Simulation summary

- Mg$_3$Y$_2$Lu$_2$Co$_2$ in C2/m, C2/m-ordered, unlike-pair fraction 75%: r2SCAN meta-GGA electronic density of states near the Fermi level (within about 0.4 eV) 0.816 states/eV per atom, relative energy vs. P2/m ordering -7.663 meV/atom
- ordered Hf$_{0.5}$Ti$_{0.5}$Ir$_2$Zn in I$\bar{4}$m2: r2SCAN meta-GGA electronic density of states near the Fermi level (within about 0.4 eV) 0.372 states/eV per atom
- ordered InGaSn$_{0.5}$Ge$_{0.5}$Se$_3$ in Amm2, biaxially strained by +2.25% in the (001) plane, cell otherwise fixed: MGGAC electronic density of states near the Fermi level (within about 0.4 eV) 0.354 states/eV per atom
- CrAg$_5$ in Cmmm, magnetic ordering: UUD: r2SCAN meta-GGA electronic density of states near the Fermi level (within about 0.4 eV) 0.258 states/eV per atom, spin polarization near E$_F$ -0.29 %, largest local magnetic moment (spin contribution) 4.021 Bohr magnetons, energy relative to the ferromagnetically initialized state -6.484 meV per Cr atom
- Nb$_3$Ru$_6$AlNi$_2$ in Immm, constrained to the Nb$_3$Ru$_6$Ti$_2$Al lattice: HSE06 hybrid DFT electronic density of states near the Fermi level (within about 0.4 eV) 0.714 states/eV per atom
- Ba$_4$CuAgAu$_2$O$_8$ in I4/mmm, under 10 GPa pressure: r2SCAN meta-GGA (remark: doubtful: the average over energy may be far from the value at the Fermi level itself, and can even change the other way) electronic density of states near the Fermi level (within about 0.4 eV) 0.503 states/eV per atom
- pyrochlore Y$_2$Ru$_2$O$_7$, uniaxial [001] strain of -1.5%, laterally clamped: GGA-PBEsol electronic density of states near the Fermi level (within about 0.4 eV) 0.687 states/eV per atom, spin polarization near E$_F$ -13.54 %, largest local magnetic moment (spin contribution) 0.212 Bohr magnetons [experiment: unstrained Y2Ru2O7 (cubic pyrochlore, Fd-3m): ordered moment = 1.36 μB (for Ru, neutron powder diffraction)]
- MoSn3S6Se2 in Pm: r²SCAN+rVV10 (remark: doubtful: the average over energy may be far from the value at the Fermi level itself, and can even change the other way) electronic density of states near the Fermi level (within about 0.4 eV) 0.229 states/eV per atom
- MoW$_3$NiSi$_7$ in Pmm2: OFR2 electronic density of states near the Fermi level (within about 0.4 eV) 0.533 states/eV per atom
- RuIrNi$_3$Al$_5$ in P$\bar{1}$, P$\bar{1}$-ordered, unlike-pair fraction 67%: HSE06 hybrid DFT electronic density of states near the Fermi level (within about 0.4 eV) 0.365 states/eV per atom
- Ni$_5$Co$_2$SiGe$_3$ in P3m1: DFT-LDA electronic density of states near the Fermi level (within about 0.4 eV) 0.657 states/eV per atom
- Hf4TaSe8Te2 in P3m1: SCAN electronic density of states near the Fermi level (within about 0.4 eV) 0.270 states/eV per atom
- Ti3VC2P2 in P-3m1: HSE06 hybrid DFT electronic density of states near the Fermi level (within about 0.4 eV) 0.330 states/eV per atom
- TaHf$_7$N$_4$ in P3m1, constrained to the TaNb$_7$N$_4$ lattice: r2SCAN meta-GGA electronic density of states near the Fermi level (within about 0.4 eV) 0.521 states/eV per atom
- HfGa$_{12}$ in Fm$\bar{3}$m: r2SCAN meta-GGA electronic density of states near the Fermi level (within about 0.4 eV) 0.375 states/eV per atom
- CrPt$_2$Ni in I$\bar{4}$m2: TASK electronic density of states near the Fermi level (within about 0.4 eV) 1.023 states/eV per atom, spin polarization near E$_F$ -23.75 %, largest local magnetic moment (spin contribution) 3.440 Bohr magnetons